| formula | space group | case | expt. | functional | bulk modulus B [GPa] |
|---|---|---|---|---|---|
| orthorhombic GaHf2Si2 | Immm | - | - | PET-OMat-S (machine-learned potential) | 127 |
| LiNbIrTl | F-43m | on the lattice of LiNbIrAl | - | PET-OMAD-S (machine-learned potential) | 256 |
| cubic GeHgSr2 | Pm-3m | - | - | PET-OMAD-S (machine-learned potential) | 34 |
| CCr2Ga MAX phase | - | - | bulk modulus 188 GPa (powder, synchrotron XRD in a diamond anvil cell to 50 GPa) | r²SCAN | 205 |